rutile TiO2 (P4_2/mnm, #136), -1.2% biaxial strain in the (001) plane by GGA-PBEsol → cell parameter a 4.539 angstrom, c-axis lattice parameter 2.967 angstrom, density 4.339 g/cc, average nearest-neighbour interatomic distance 1.945 angstrom, smallest first-neighbour distance of titanium 1.945 angstrom, maximum distance from Ti to its first-shell neighbors 1.952 angstrom; vs experiment: unstrained TiO2 (rutile, P42/mnm): a = 4.592, c = 2.958 Å (powder, 300 K, experiment), density 4.23 g/cm³ (from specific gravity)
Si3C5, sheet by GGA-PBE → cell parameter a 3.021 angstrom, b 5.212 angstrom, average nearest-neighbour interatomic distance 1.593 angstrom, out-of-plane distance between the outermost atoms 3.213 angstrom
Rb3NbO8 (I-42m, #121) by GGA-PBE → cell parameter a 7.176 angstrom, c-axis lattice parameter 8.268 angstrom, density 3.723 g/cc, average nearest-neighbour interatomic distance 1.888 angstrom; vs experiment: a = 7.061, c = 8.063 Å (single crystal, single-crystal X-ray diffraction)
8H-ZnS (P63mc), -1% uniaxial strain along [0001] by r²SCAN → cell parameter a 3.817 angstrom, c-axis lattice parameter 24.65 angstrom, density 4.161 g/cc, average nearest-neighbour interatomic distance 2.324 angstrom, smallest first-neighbour distance of zinc 2.323 angstrom, maximum distance from Zn to its first-shell neighbors 2.332 angstrom; vs experiment: unstrained ZnS (8H, P63mc): a = 3.82, c = 24.96 Å; unstrained ZnS (α, P63mc): density 3.98 g/cm³ (300 K)
Ta2NbCN2 (Pm, #6), +1.5% biaxial strain in the (100) plane by GGA-PBE → cell parameter a 5.200 angstrom, b 2.979 angstrom, c-axis lattice parameter 5.379 angstrom, density 11.39 g/cc, average nearest-neighbour interatomic distance 2.104 angstrom, smallest first-neighbour distance of nitrogen 2.040 angstrom
In2GaAl3N6 (P3m1, #156), at 10 GPa by GGA-PBE → cell parameter a 3.217 angstrom, c-axis lattice parameter 15.89 angstrom, density 5.415 g/cc, average nearest-neighbour interatomic distance 1.916 angstrom, smallest first-neighbour distance of gallium 1.910 angstrom, maximum distance from Ga to its first-shell neighbors 1.960 angstrom
Cd6S2Se3Te (P3m1) by DFT-LDA → cell parameter a 4.231 angstrom, c-axis lattice parameter 20.81 angstrom, density 5.678 g/cc, average nearest-neighbour interatomic distance 2.562 angstrom
Eu2ZnB6O12 (R-3, #148) by PBE+U → cell parameter a 6.978 angstrom, c-axis lattice parameter 16.74 angstrom